First-principles data

LDA gives a neutral aluminum-on-copper antisite defect (Al_Cu) in Ru₂CuAl₃ [No. 123] (24-atom supercell, elemental reference states) (remark: doubtful: it includes the strain energy of another functional's geometry) an energy of formation of 0.29 eV.
HISS predicts that triclinic iridium ditelluride has a theoretical band-gap energy of 0.00 eV. In the lab, IrTe2 (C2/m) shows a band gap of 0 eV (a metal, no gap).
PBEsol gives the (100) surface of RbKBi2O4 [C2] (9.8 Å film) an ionization energy of 5.20 eV.
r2SCAN predicts that BaMgS₂ (100) [No. 59] (12.5 Å thin film) has a conduction band minimum below the vacuum level of 1.82 eV.
r2SCAN gives LaPd₂Ga [No. 166] a unit-cell parameter a of 4.415 angstrom, a unit-cell parameter c of 14.73 angstrom, a volumetric mass density of 8.444 g/cm³, a nearest-neighbor distance averaged over all atoms of 2.734 angstrom and a shortest interatomic distance of 2.622 angstrom.
PBEsol gives scandium sesquisulfide (101̄0) [No. 167] (3.7 Å thin film) a conduction band minimum below the vacuum level of 4.04 eV.
PET-OMat-S (machine-learned potential) predicts that Fe₄As₄Sb₃P [No. 8] has a speed of sound (shear waves, polycrystal) of 3.134 km s⁻¹ and a Debye temperature from elastic constants of 403.6 K.
EAM (force field) gives FeCoPt₂ [No. 8] a B0 of 222 GPa.
rVV10 gives Ti₄CoNiAl₅ [No. 6] a cell volume per atom of 15.6 A^3/atom.
HSE06 gives MnFe3Ni6 [P21/m] a theoretical band-gap energy of 0.00 eV.
r2SCAN+rVV10 gives Y₄IrSi₇ [No. 63] (well-separated dopants) (remark: doubtful: it includes the strain energy of another functional's geometry) a pair interaction energy E_int (negative values indicate attraction) of 0.802 eV.
LDA predicts that a neutral antimony-on-ruthenium antisite defect (Sb_Ru) in half-Heusler HfRuSb (24-atom supercell, elemental reference states) (remark: doubtful: it includes the strain energy of another functional's geometry) has an energy of formation of 0.38 eV.